YbSn3 (Pm-3m): calculated and measured properties

Lattice constant a: lab: 4.861 Å (diffraction); 4.681 Å (experimental value quoted from Iandelli and Palenzona); 4.68 Å (AuCu3-type simple cubic); 4.683 Å (diffraction) | calculated: r²SCAN 4.68 Å
Formation energy: lab: -45.86 kcal/mol, or -0.4972 eV/atom (formation enthalpy, AuCu3 type, 298 K, DTA) | calculated: GGA-PBEsol -0.547 eV/atom; SevenNet-l3i5 (machine-learned potential) -0.431 eV/atom; r²SCAN -0.418 eV/atom
Volume: lab: 25.68 Å³/atom (diffraction); 28.72 Å³/atom (diffraction) | calculated: SevenNet-l3i5 (machine-learned potential) 26.5 Å³/atom; r²SCAN 25.67 Å³/atom; GGA-PBEsol 24.8 Å³/atom